Mg2CdZnSe4 [I-42m]
functional: r2SCAN+rVV10
hydrogenic donor binding energy: 39.1 meV
donor Bohr radius: 23.0 Å
static dielectric constant for point-charge screening: 8.0

HfCuGe [I4/mmm, No. 139]
functional: r2SCAN meta-GGA
spin polarization P of the electric current (P < 0 for minority spin): 0.00 %
minimum plasma energy ħω_p over all directions: 3.90 eV
intraband plasma frequency maximised over crystal directions: 4.62 eV
resistivity–mean free path product: 18.2 10⁻¹⁶ Ω m²
best-axis ρλ product: 16.6 10⁻¹⁶ Ω m²
resistivity times electron mean free path along the axis where the product is largest: 22.5 10⁻¹⁶ Ω m²

Li5As4 [C2/m]
functional: r2SCAN meta-GGA
enthalpy of formation: -0.61 eV atom⁻¹

monoclinic bismuth scandate
functional: HSE06 hybrid DFT
calculated electronic band gap: 3.84 eV

VMo7(P2O7)8 [P-1]
functional: r2SCAN+U
calculated electronic band gap: 0.98 eV

Tb₂FeCo₃ [R3̄m, No. 166], (101̄4) slab, slab: large
functional: r2SCAN meta-GGA
adsorption energy E_ads of F at the r2SCAN level: -2.831 eV

ZrMoAl [Cmcm]
functional: r2SCAN meta-GGA
crystallographic density Dx: 6.61 g cm⁻³
energy of cohesion: 5.34 eV atom⁻¹
Fermi-level density of states: 0.699 per eV per atom

CaMgS₂ [R3̄m, No. 166]
functional: TDDFT on the F centre (PBE0, in an embedded cluster)
TDDFT ⟨E_abs⟩ of the F center: 2.80 eV
lowest F-center absorption energy (TDDFT): 2.78 eV
F-center band splitting (TDDFT): 0.03 eV

barium [Im3̄m, No. 229], spin-paired calculation
functional: r2SCAN+rVV10
average volume per atom: 62.7 Å³/atom
expt.: Ba (Im-3m): volume 63.44 Å³/atom (300 K, diffraction)

CaO₃ [Aea2, No. 41], Y_Ca defect
functional: r2SCAN, against HSE06's band edges
depth of the donor charge transition level from the CBM: 3.50 eV
energy separation between the deepest defect level and the nearest band edge: 2.09 eV

Cu5O2(PO4)2 [P-1]
functional: r2SCAN+U
enthalpy of formation: -1.54 eV atom⁻¹

Sr₃Cu₄Zn₄ [Immm, No. 71]
functional: r2SCAN+rVV10
shear modulus G: 16 GPa
Young's modulus: 43 GPa